DFT results

formula; symmetry; case; functional; remark; top zone-centre optical mode [cm⁻¹]; observed
Li2Pb; Cmcm; -; r2SCAN meta-GGA; without LO-TO splitting; 353; -
gamma-GaSe; R3m; -0.8% uniaxial strain along [11-20]; rVV10; without LO-TO splitting; 288; unstrained GaSe (γ, R3m): highest zone-centre phonon 307.4 cm⁻¹ (single crystal, 298 K, A1 mode, Raman scattering)
BaSr2La; P4/mmm; -; DFT (PBEsol); without LO-TO splitting; 106; -
LaCu4In; F-43m; -; DFT (PBEsol); without LO-TO splitting; 228; -
LaCoNiAs2; I-4m2; -3% uniaxial strain along [001], other dimensions held; MACE-MPA-0 (machine-learned potential); without LO-TO splitting; 242; -
B2 cobalt monosilicide; -; -; DFT-LDA; without LO-TO splitting; 284; CoSi (B20 cubic, P213): highest zone-centre phonon 423.4 cm⁻¹ (single crystal, 40 K, inelastic neutron scattering)
HZnOF; Pnma; +4.5% shear strain between [100] and [010]; DFT (PBEsol); without LO-TO splitting; 3416; -
CdI2-type vanadium ditelluride; -; -; r²SCAN+D3(BJ); without LO-TO splitting; 264; -